Calculated properties

PBE gives zinc-blende SiGe (F-43m) a volume of 22.1 Å³ per atom.
PBEsol gives ordered Zn0.75Cd0.25 (Imm2) a volume of 16.1 Å³ per atom.
PBE predicts that MnVO4 (Pmn21) has a volume of 10.6 Å³ per atom.
MS2 predicts that KLaZr2O6 (I-42m) has a volume of 13.8 Å³ per atom.
PBEsol predicts that TiO2 (P3221) has a volume of 19.7 Å³ per atom. Measurements on TiO2 (P42/mnm) find a volume of 10.38 Å³/atom (diffraction).
r²SCAN gives body-centered tetragonal In a volume of 26.3 Å³ per atom. In the lab, it shows a volume of 25.49 Å³/atom (diffraction).
optB88-vdW gives GaBP2 (P-4m2) a volume of 16.1 Å³ per atom.
LDA predicts that PbBrI (R3m) has a volume of 35.9 Å³ per atom.
GFN1-xTB (tight binding) predicts that ordered Sn0.5Ge0.25Si0.25 (C2) has a volume of 27.9 Å³ per atom.
PET-MAD-S 1.6 (machine-learned potential) predicts that KAlF4 (P4/mbm) has a volume of 13.0 Å³ per atom. In the lab, it shows a volume of 13.06 Å³/atom (diffraction).
PET-OMat-S (machine-learned potential) predicts that LiSr2Ge3 (Pnnm) has a volume of 25.7 Å³ per atom.
PET-OMat-S (machine-learned potential) predicts that epsilon-Cu3Sn (Pmmn) has a volume of 14.5 Å³ per atom. Measurements on it find a volume of 14.05 Å³/atom (diffraction).
SevenNet-l3i5 (machine-learned potential) gives ScAlO3 (R32) a volume of 10.3 Å³ per atom. Measurements on ScAlO3 (Pnma) find a volume of 9.30 Å³/atom (293 K, diffraction).
PBEsol predicts that Fe3Ge2 (P-6m2) has a volume of 13.0 Å³ per atom.
PBEsol gives moncheite (PtTe2) a volume of 24.1 Å³ per atom. In the lab, it shows a volume of 24.43 Å³/atom (diffraction).
optB88-vdW gives Y4Sb2S3 (P-6m2) a volume of 27.6 Å³ per atom.
PBE gives m-ZrO2 a volume of 12.0 Å³ per atom. Experiment gives ZrO2 (P21/c) a volume of 11.70 Å³/atom (diffraction).
PBEsol gives Hf3Co2RuB3 (Amm2) a volume of 11.9 Å³ per atom.
PET-OMat-S (machine-learned potential) gives HfTiNbN3 (Imm2) a volume of 10.9 Å³ per atom.
LDA gives Cd3ZnTe2Se2 (Cmm2) a volume of 28.6 Å³ per atom.
LDA predicts that SnBiSbTe4 (R3m) has a volume of 31.8 Å³ per atom.
PBEsol predicts that Ba4HfZrPb2O12 (I4/mmm) has a volume of 15.0 Å³ per atom.
PET-OMAD-S (machine-learned potential) predicts that GaAl2NAs2 (Imm2) has a volume of 18.1 Å³ per atom.
RPBE predicts that MgGeO3 (C2/m) has a volume of 11.9 Å³ per atom. In experiments on MgGeO3 (C2/c), the volume is 10.88 Å³/atom (293 K, diffraction).